Calculated properties

- RbSrCO₃F (space group P6̄m2), (101̄0) in-plane biaxial strain of +2%, no out-of-plane cell relaxation: DFT-r2SCAN (remark: without LO-TO splitting) highest-frequency Γ mode without LO–TO splitting 1441 cm⁻¹
- AlSbO₄ (space group Cmcm): G0W0+BSE binding energy E_b of the lowest-energy direct exciton 0.525 eV, n(589 nm) with excitonic effects 1.898
- InGa₂B₂As₅ (space group R3m): DFT-r2SCAN lowest zone-center optical phonon frequency (negative if imaginary) 41.82 cm⁻¹
- Cd₂Zn₂SeTe₃ (space group R3m): Stillinger-Weber (force field) bulk modulus K 50 GPa
- HgMg₄STe₄ (space group R3m): r²SCAN+D3(BJ) electron band mass 0.15 m0
- Y3SeS2 (space group P-3m1): r²SCAN+SOC average volume per atom 22.0 Å³/atom
- TiSi₄TaC₆ (space group P3m1), (101̄0) biaxial strain, ε = +1.2%: DFT-r2SCAN energy relative to the unstrained structure 4.683 meV per atom, mean in-plane normal stress in the tension-positive convention 5.387 GPa
- ScTi3 (space group P63/mmc): BEEF-vdW average volume per atom 18.7 Å³/atom
- Co₃NiAl₈ (space group Pm3̄m): PET-OMat-S (machine-learned potential) ΔE_f -0.34 eV/atom
- MgAg2SnS4 (space group P-42m), -2% biaxial strain in the (001) plane: PET-OMat-S (machine-learned potential) (remark: without LO-TO splitting) highest-frequency Γ mode without LO–TO splitting 342 cm⁻¹
- NiCuTe (space group F4̄3m), under 20 GPa: DFT-PBEsol mean density of states in a window of roughly ±0.2 eV centred on E_F 0.411 states/eV per atom, average v_F 7.318 10⁵ m/s
- Cd2Mg2SeTe3 (space group Pmm2): PET-OMat-S (machine-learned potential) average volume per atom 33.5 Å³/atom
- BiFeO₃ (space group Pm): DFT-PBEsol (remark: not the ground state) magnetic moment per atom 0.95 μ_B/atom; vs experiment: BiFeO3 (perovskite): saturation moment per atom 0.01 μB (in a saturating field, 5 K, weak ferromagnetism of canted antiferromagnet, epitaxial film, SQUID magnetometry)
- delafossite CuAlO₂ (space group R3̄m), +1.6% strain applied along the [112̄0] axis: r²SCAN+D4 low-frequency dielectric constant 9.0; vs experiment: unstrained CuAlO2 (R-3m): static permittivity 9.3 (single crystal, in the basal plane, infrared reflectance and fringe fit)
- Al₂Si₂S₃O₃ (space group P1): DFT-PBEsol low-frequency dielectric constant 10.8
- CdZn4Se4Te (space group Imm2): DFT-r2SCAN average volume per atom 25.0 Å³/atom